DFT results

* chalcopyrite zinc tin diarsenide: HSE06 theoretical min. direct gap 0.70 eV, theoretical band gap with SOC 0.58 eV; vs experimental value: band gap 0.73 eV (chalcopyrite, at Γ), band gap 0.75 eV